Simulation summary

* barium titanium oxide (Amm2), +1% uniaxial deformation along [010]: HSEsol calculated band gap 3.84 eV; vs experiment: unstrained BaTiO3 (P4mm): band gap 3.1 eV (powder, diffuse reflectance)